First-principles data

* Al<sub>3</sub>PS<sub>3</sub> (space group Pc, no. 7): r²SCAN+rVV10 atomic volume 21.2 Å³/atom
* Lu2TiO5 (space group C2/c): r2SCAN meta-GGA atomic volume 12.5 Å³/atom
* LiMn<sub>3</sub>FeF<sub>10</sub> (space group C2, no. 5): DFT (PBE) atomic volume 12.5 Å³/atom
* NaAgSe (space group P6<sub>3</sub>mc, no. 186): r2SCAN meta-GGA atomic volume 25.4 Å³/atom
* Tl<sub>2</sub>GeBr<sub>6</sub> (space group Fm-3m, no. 225): HSE06+D3 atomic volume 29.7 Å³/atom
* LuMo<sub>3</sub>B<sub>8</sub> (space group P6/mmm, no. 191): r2SCAN meta-GGA atomic volume 9.2 Å³/atom
* Be<sub>2</sub>Ti<sub>2</sub>ON<sub>2</sub> (space group R-3m, no. 166): r²SCAN+rVV10 atomic volume 8.1 Å³/atom
* Sr<sub>2</sub>MnUO<sub>6</sub> (space group R-3, no. 148): r²SCAN+U atomic volume 14.3 Å³/atom
* V<sub>6</sub>Cr<sub>3</sub>B<sub>2</sub>C<sub>7</sub> (space group Amm2, no. 38): DFT (PBE) atomic volume 8.8 Å³/atom
* Rb<sub>2</sub>SbBrCl<sub>4</sub> (space group Cm, no. 8): r²SCAN+rVV10 atomic volume 31.7 Å³/atom
* ScTiSiP (space group Cmcm, no. 63): r2SCAN meta-GGA atomic volume 16.9 Å³/atom
* CsSrLuCl6 (space group R3): DFT (PBE) atomic volume 36.4 Å³/atom
* Li<sub>4</sub>NpO<sub>5</sub> (space group I4/m, no. 87): r2SCAN meta-GGA atomic volume 9.8 Å³/atom
* HgHfF<sub>6</sub> (space group R-3, no. 148): r²SCAN+U atomic volume 16.3 Å³/atom
* NaCrO2 (space group P63mc): DFT (PBE) atomic volume 10.5 Å³/atom
* Na2SiO2Te (space group P21): r2SCAN meta-GGA atomic volume 20.4 Å³/atom
* V4Co4Ge5 (space group P-43m): r2SCAN meta-GGA atomic volume 13.8 Å³/atom
* Na<sub>6</sub>(C<sub>2</sub>)(CN<sub>2</sub>)<sub>2</sub> (space group C2/m, no. 12): r2SCAN meta-GGA atomic volume 13.5 Å³/atom
* VPdBe (space group Pnma, no. 62): r2SCAN meta-GGA atomic volume 12.2 Å³/atom
* CeNi5P3 (space group Cmcm): r2SCAN meta-GGA atomic volume 13.1 Å³/atom
* Li2Yb3ZnSn3 (space group P-6m2): r2SCAN meta-GGA atomic volume 23.3 Å³/atom
* LuSbO<sub>4</sub> (space group I4<sub>1</sub>md, no. 109): r2SCAN meta-GGA atomic volume 12.8 Å³/atom
* RbB<sub>2</sub>F<sub>7</sub> (space group C2, no. 5): r²SCAN0 atomic volume 15.8 Å³/atom
* neptunium trihydride (space group P6<sub>3</sub>/mmc, no. 194): r2SCAN meta-GGA atomic volume 10.3 Å³/atom
* FeOsAs4 (space group P21212): r2SCAN meta-GGA atomic volume 16.1 Å³/atom
* CuCrO(AsO<sub>4</sub>) (space group C2/c, no. 15): r2SCAN meta-GGA atomic volume 11.2 Å³/atom
* VB (space group Pnma), no spin: r2SCAN meta-GGA atomic volume 9.0 Å³/atom; vs measured: VB (Cmcm): volume 9.43 Å³/atom (diffraction)
* LiCaMg (space group Cmcm, no. 63): r2SCAN meta-GGA atomic volume 27.9 Å³/atom
* CuNiO(SO<sub>4</sub>) (space group C2/c, no. 15): r²SCAN+U atomic volume 10.9 Å³/atom
* SrPdF4 (space group I4/mcm): r2SCAN meta-GGA atomic volume 15.1 Å³/atom
* ZrCo<sub>2</sub>B (space group R-3m, no. 166): DFT (PBE) atomic volume 12.3 Å³/atom
* CsPaSe<sub>3</sub> (space group Cmcm, no. 63): r²SCAN+rVV10 atomic volume 33.4 Å³/atom